Simulation summary

In experiments on Ca(OH)2 (P-3m1), the bulk modulus is 32.4 GPa (trigonal portlandite (brucite group), single crystal, Brillouin spectroscopy). With r²SCAN+rVV10, we obtain for Ca(OH)2 [P-3m1] a pressure coefficient of the band gap dE_g/dP of 106 meV/GPa, a calculated band gap volume deformation potential of -4.19 eV, a calculated V(∂Eg^dir/∂V) of -4.19 eV and a K of 39.6 GPa.

With r²SCAN+rVV10, we obtain for C4H8AgNO4S2 [P21/c] a pressure coefficient of the band gap dE_g/dP of -218 meV/GPa, a calculated band gap volume deformation potential of 3.98 eV, a calculated V(∂Eg^dir/∂V) of 3.78 eV and a K of 18.2 GPa.